Computed values

Q: What does r2SCAN+D4 give for HgI₂ (Cmce)?
A: The formation energy per atom is -0.3 eV per atom.
When HgI2 (P42/nmc) is measured, the formation enthalpy is -105.9 kJ/mol, or -0.3659 eV/atom (298 K).

Task: estimate the DFT (r2SCAN) result for Gd₂NiSi₂ (Amm2).
Answer: formation energy per atom -0.8 eV per atom

Q: What does DFT (r2SCAN) give for Ti₄MnN₂ (I4/mmm)?
A: The formation energy per atom is -1.2 eV per atom.

Task: estimate the r2SCANh result for NiO (Fm-3m).
Answer: formation energy per atom -1.5 eV per atom
Measurements on it find a formation enthalpy of -239.7 kJ/mol (298 K, Kubaschewski thermochemical tables).